compound  space group  system  method  result  observed
Dy$_2$O$_3$ (dysprosium oxide)  Ia$\bar{3}$  -  r2SCAN+rVV10  ΔE$_f$ -3.96 eV/atom  formation enthalpy = -445.8 kcal/mol (298 K, combustion calorimetry)
WC-type ZrSe (10$\bar{1}$1)  -  -  r²SCAN  surface energy 1.41 J/m²  -
Cu3In  Pmmn  start: r²SCAN  G₀W₀@r2SCAN  hot-electron lifetime at 2 eV (G0W0) 14.7 fs; G0W0 electron inelastic scattering length at 2 eV 16.8 nm; hot-hole lifetime at 2 eV (G0W0) 20.7 fs; hole λ$_{inel}$ (2 eV, G₀W₀) 4.6 nm; G0W0 electron inelastic scattering length at 5 eV 4.4 nm  -
chalcopyrite ZnGeP2  I-42d  -  r²SCAN  average volume per atom 19.9 Å³ per atom  volume = 20.05 Å³/atom (diffraction)
Zr$_5$VSb$_2$  I4/mcm  -  r²SCAN  magnetization M 0.00 Bohr magnetons per atom  -
Fe$_2$Zn  P$\bar{3}$m1  -  r2SCAN+rVV10, from the optical spectrum  ω$_p$,intra 6.55 eV  -
trigonal chromium(III) sulfide  -  -  r²SCAN  ΔE$_f$ -1.04 eV/atom  Cr2S3 (phase not stated): formation enthalpy = -432.3 kJ/mol (298.15 K)
MnRuAs  P$\bar{6}$2m  -  r2SCAN, with independent particles  Im(ñ) of the film at 193 nm 1.82; film n at 193 nm 1.88; thickness giving an optical density (OD) of 3 at a wavelength of 193 nm 58 nm  -
CaBeO$_2$  I$\bar{4}$2d  -  r²SCAN  mass density 3.33 g/cm^3; energy relative to the most stable decomposition products 187 meV/atom; atomization energy per atom 5.80 eV/atom  -
Y$_2$RuGa$_4$Ge$_2$  I4/mmm  -  r²SCAN  Drude plasma frequency calculated with r2SCAN 3.78 eV; r2SCAN square-wire resistivity ρ (w = 8 nm, T = 300 K) 55.9 micro-ohm cm; phonon-limited resistivity at 77 K from the Ziman formula (r2SCAN) 7.57 micro-ohm cm; electron transport lifetime τ$_{tr}$ at 300 K (Drude model, r2SCAN) 7.7 fs; temperature coefficient of resistivity (TCR) due to electron-phonon scattering at 300 K 0.356 % per K; maximum-to-minimum directional resistivity ratio from the r²SCAN functional 1.67  -
CeNi  Cmcm  -  r²SCAN  theoretical energy band gap 0.00 eV  band gap = 0 eV (a metal, no gap)
HfTaC  Pnma  -  r²SCAN  spectral width of the hyperbolic region 0.00 eV; CIELAB chroma 4; CIELAB L* 74.2; a* (redness/greenness) -1; b* component in CIE L*a*b* color space 4; minimum plasma frequency over polarization directions 2.91 eV  -
Sc5Bi2  Pnma  -  GGA-PBEsol  G 26 GPa; elastic modulus (E) 68 GPa  -
Ge$_2$Te$_3$  P$\bar{3}$1m  -  r²SCAN  bulk modulus B 22 GPa  -
Ti$_4$CO (100)  I4$_1$md  -  r²SCAN  surface energy 2.43 J/m²  -
ScMg8  I4/mmm  -  r²SCAN  mass density 1.95 g/cm^3; energy relative to the most stable decomposition products 10 meV/atom; atomization energy per atom 1.97 eV/atom; DOS at E$_F$ 0.48 per eV per atom  -